Crystal & Space group & Functional & Remark & Computed bandgap energy [eV] & measured \\
\hline
Na2GeS3 & Aea2 & G0W0 with spin-orbit coupling & - & 4.44 & - \\
CaAlON & P3m1 & DD-r²SCANH & - & 5.98 & - \\
zirconium silicon selenide (ZrSiSe) & P4/nmm & r²SCAN & - & 0.00 & - \\
CrFeB8 & P21212 & HSE & - & 0.00 & - \\
HfSi & F-43m & HSEsol & - & 0.44 & - \\
Ca5Bi3Ti3Ta5O28 & P1 & r²SCAN & - & 2.42 & - \\
Ca3Bi2Te6 & P2/m & r²SCAN+rVV10 & - & 1.38 & - \\
ScSbTe3 & R3m & HSE & - & 0.60 & - \\
Tl3VSe4 & I-43m & HSE & - & 2.38 & - \\
RbHf6(CN2)2F21 & Cm & r²SCANh & - & 4.93 & - \\
scandia (Sc2O3) & C2/m & PBE0 & - & 6.35 & Sc2O3 (Ia-3): band gap = 6.3 eV \\
GaHfNBr & Pmmn & r²SCAN+rVV10 & - & 0.00 & - \\
CsBa2GeO4F & I4/mcm & HSE & - & 5.72 & - \\
In2GaAlSiTe4 & P1 & HSE & - & 1.98 & - \\
Ag3Sn4SiP6 & I-42m & r²SCAN & - & 0.53 & - \\
PrBiO3 & R3c & r²SCAN & 4f levels left out & 3.58 & - \\
Zr2TaB6 & P6/mmm & r²SCAN & - & 0.00 & - \\
Ta2W2B & Cmcm & r²SCAN & - & 0.00 & - \\
CoMnSe2 & I-42d & HSEsol & - & 2.25 & - \\
KNa5V2O2S6 & P21/m & HSE & - & 2.86 & - \\
CoMn2O3 & Cmc21 & r²SCAN+U & - & 0.79 & - \\
Fe4NiPt & P3m1 & r²SCAN & - & 0.00 & - \\
LiNbWO6 & P1 & r²SCANh & - & 4.95 & - \\
NdTiTaO6 & Pna21 & r²SCANh & 4f levels left out & 4.47 & - \\